Calculated properties

WMoSe<sub>2</sub>Te<sub>2</sub> (P3m1), -1.5% isotropic strain within the (0001) plane | optB88-vdW | volume: 23.4 Å³/atom
polar orthorhombic zirconia, -0.5% isotropic strain within the (001) plane | DFT-PBEsol | volume: 11.1 Å³/atom [lab value: unstrained ZrO2 (Pca21): volume 11.28 Å³/atom (diffraction)]
Cu3Au-type PdCu<sub>3</sub>, +2% isotropic strain within the (111) plane | MEAM (force field) | volume: 12.3 Å³/atom [lab value: unstrained PdCu3 (Pm-3m): volume 12.56 Å³/atom (diffraction)]
SrGe<sub>2</sub> (strontium digermanide) (P-3m1) | PET-OMat-S (machine-learned potential) | volume: 26.0 Å³/atom [lab value: volume 25.11 Å³/atom (diffraction)]